HSE run on hexagonal BaTiAs2 [P63/mmc], in the unit cell of BaHfAs2 finished: calculated energy band gap = 0.00 eV
WC run on InAlAsSb [Pmmn] finished: calculated energy band gap = 0.00 eV
HSE run on Pt4In3Al [I4/mmm] finished: calculated energy band gap = 0.00 eV
HSE run on tetragonal Zr2MnZn [P4/mmm], at 7.5 GPa finished: calculated energy band gap = 0.00 eV
HSE run on AgMnTiS4 [Imma], -3% biaxial strain in the (001) plane (remark: doubtful) finished: calculated energy band gap = 0.32 eV
WC run on tetragonal RuIn3 [P42/mnm] finished: calculated energy band gap = 0.21 eV
HISS run on tetragonal Nb2Al [I4/mmm] finished: calculated energy band gap = 0.00 eV [expt.: Nb2Al (P42/mnm): band gap 0 eV (a metal, no gap)]
HSE run on orthorhombic KAg3ZrSe2S2 [Cmm2], (001) biaxial strain, ε = +3% finished: calculated energy band gap = 2.14 eV
BEEF-vdW run on monoclinic Cu4SnGeTe6 [Cm] finished: calculated energy band gap = 0.00 eV
HSE run on monoclinic C2H4N2NiS4 [P21/c] finished: calculated energy band gap = 3.18 eV
HSEsol run on monoclinic Pb3Zn3S2Se4 [Cm] finished: calculated energy band gap = 1.53 eV
LAK run on Ag2CuIn2 [C2/m] finished: calculated energy band gap = 0.00 eV
MS2 run on GaAlPAs [Pmm2], -2% biaxial strain in the (001) plane finished: calculated energy band gap = 1.35 eV
GGA-PBEsol run on orthorhombic VFePd4 [Cmmm] (remark: doubtful) finished: calculated energy band gap = 0.00 eV
HSE run on monoclinic Sn4Ge4SeSTe6 [Pm], (001) biaxial strain, ε = +2% finished: calculated energy band gap = 0.49 eV
GGA-PBEsol run on monoclinic GeSnO4 [C2] finished: calculated energy band gap = 2.51 eV